[DFT-r2SCAN] GaAl2N3 in P31m: cell length a = 5.422 angstrom, length of lattice vector c = 5.059 angstrom
[DFT-PBEsol] AlFeMnTi in F4̄3m, No. 216: cell length a = 5.816 angstrom, crystallographic density Dx = 6.269 g/cc, mean nearest-neighbour distance = 2.518 angstrom, minimum nearest-neighbour distance = 2.518 angstrom
[DFT-r2SCAN] Ti₂Si₃Nb₂C₇ in Cm, No. 8, tantalum replacing niobium (Ta_Nb) (site 2 of 2), 1 out of 6: cell length a = 5.602 angstrom, b lattice parameter = 3.234 angstrom, length of lattice vector c = 19.03 angstrom, ⟨d⟩ from the doped site to its 4 NNs = 2.073 angstrom, per-atom volume change ΔV/V0 = -0.045 %
[DFT-r2SCAN] permingeatite (Cu₃SbSe₄), molybdenum replacing copper (Mo_Cu) (site 1 of 2), 6.67% Mo substitution: cell length a = 5.749 angstrom, length of lattice vector c = 11.18 angstrom, ⟨d⟩ from the doped site to its 4 NNs = 2.366 angstrom, per-atom volume change ΔV/V0 = 2.069 %
[DFT-HSE06] PbKP in P6₃mc, No. 186: cell length a = 4.148 angstrom, length of lattice vector c = 12.69 angstrom, crystallographic density Dx = 4.871 g/cc, mean nearest-neighbour distance = 2.879 angstrom, minimum nearest-neighbour distance = 2.728 angstrom
[r²SCAN+D3(BJ)] β-ZnC₂O₄, gallium replacing zinc (Ga_Zn), 1 out of 6: cell length a = 5.287 angstrom, b lattice parameter = 5.011 angstrom, length of lattice vector c = 6.151 angstrom, ⟨d⟩ from the doped site to its 6 NNs = 2.022 angstrom, per-atom volume change ΔV/V0 = -0.422 %
[DFT-r2SCAN] TiSi₂ in C2/c, No. 15: cell length a = 3.528 angstrom, b lattice parameter = 13.53 angstrom, length of lattice vector c = 3.565 angstrom
[DFT-r2SCAN] YO in R-3m: cell length a = 3.594 angstrom, length of lattice vector c = 19.38 angstrom
[DFT-r2SCAN] L12 Pt₃Cr in Pm3̄m, No. 221, tin replacing chromium (Sn_Cr), 1 out of 8: cell length a = 3.913 angstrom, ⟨d⟩ from the doped site to its 12 NNs = 2.810 angstrom, per-atom volume change ΔV/V0 = 1.505 %
[DFT-HSE06] elpasolite-type FeLiK₂F₆: cell length a = 8.060 angstrom
[DFT-r2SCAN] Ni₃Co₃Cr₂ in Pmmm, No. 47, iron replacing nickel (Fe_Ni) (next to 6 Co, 4 Cr and 2 Ni), 1 out of 12 (remark: doubtful: the cells may differ in a second way, such as a distortion that only some of them made, so their differences needn't come from the stated change): cell length a = 3.530 angstrom, b lattice parameter = 3.562 angstrom, length of lattice vector c = 6.937 angstrom, ⟨d⟩ from the doped site to its 12 NNs = 2.516 angstrom, per-atom volume change ΔV/V0 = -0.749 %
[r²SCAN+D3(BJ)] Mo₂ZrO₈ in P3̄m1, No. 164, arsenic replacing molybdenum (As_Mo), 16.7% As substitution: cell length a = 5.858 angstrom, length of lattice vector c = 5.764 angstrom, ⟨d⟩ from the doped site to its 4 NNs = 1.678 angstrom, per-atom volume change ΔV/V0 = -1.776 %
[DFT-r2SCAN] Ga₂InAsSb₂ in P3m1, No. 156, zinc replacing gallium (Zn_Ga) (site 2 of 4), 1 out of 12: cell length a = 4.294 angstrom, length of lattice vector c = 21.53 angstrom, ⟨d⟩ from the doped site to its 4 NNs = 2.617 angstrom, per-atom volume change ΔV/V0 = -0.508 %
[DFT-r2SCAN] Hf6C5 in R-3m: cell length a = 3.582 angstrom, length of lattice vector c = 42.94 angstrom
[DFT-PBEsol] TaTiSi, film, in (100) orientation,, around 11 Å in thickness, indices relative to the ordered structure's axes: cell length a = 3.568 angstrom, b lattice parameter = 7.189 angstrom, mean nearest-neighbour distance = 2.578 angstrom, thickness excluding van der Waals radii = 9.364 angstrom
[DFT-r2SCAN] SnRh₄Mg₂Ge in P4/mmm, No. 123: cell length a = 4.338 angstrom, length of lattice vector c = 6.246 angstrom
[DFT-r2SCAN] La3Cu3Bi4 in I-43d: cell length a = 10.08 angstrom; vs observed: a = 9.97 Å
[DFT-r2SCAN] TiIrSi in P31m: cell length a = 6.275 angstrom, length of lattice vector c = 3.807 angstrom
[DFT-r2SCAN] Ta₂ScYO₈ in P2, No. 3: cell length a = 4.973 angstrom, b lattice parameter = 5.685 angstrom, length of lattice vector c = 5.201 angstrom, crystallographic density Dx = 7.055 g/cc, mean nearest-neighbour distance = 1.968 angstrom, lattice angle β of the conventional cell = 93.25 deg
[DFT-r2SCAN] CaSiN₂ in Pna2₁, No. 33, phosphorus replacing nitrogen (P_N) (site 1 of 2), 1 out of 16: cell length a = 5.270 angstrom, b lattice parameter = 7.338 angstrom, length of lattice vector c = 5.340 angstrom, ⟨d⟩ from the doped site to its 2 NNs = 2.213 angstrom, per-atom volume change ΔV/V0 = 4.075 %
[DFT-r2SCAN] Pd₁₂Ca in P6/mmm, No. 191, cadmium replacing palladium (Cd_Pd) (15-fold site), 8.33% Cd substitution: cell length a = 5.249 angstrom, length of lattice vector c = 9.142 angstrom, ⟨d⟩ from the doped site to its 15 NNs = 3.039 angstrom, per-atom volume change ΔV/V0 = 2.010 %
[DFT-r2SCAN] RuNi2Ga3 in P4/mmm, Al substituting for Ni, 1 in 8: cell length a = 3.033 angstrom, length of lattice vector c = 8.367 angstrom, ⟨d⟩ from the doped site to its 14 NNs = 2.748 angstrom, per-atom volume change ΔV/V0 = 2.502 %
[DFT-r2SCAN] Ga₄Au₃PdY₂ in C222, No. 21: cell length a = 5.965 angstrom, b lattice parameter = 5.972 angstrom, length of lattice vector c = 10.79 angstrom
[DFT-r2SCAN] CdHg2SeO6 in P-1: cell length a = 6.916 angstrom, b lattice parameter = 7.197 angstrom, length of lattice vector c = 7.536 angstrom, crystallographic density Dx = 7.351 g/cc, mean nearest-neighbour distance = 1.856 angstrom, minimum nearest-neighbour distance = 1.633 angstrom; vs observed: a = 6.91, b = 7.179, c = 7.456 Å (diffraction, on the paper's own axes)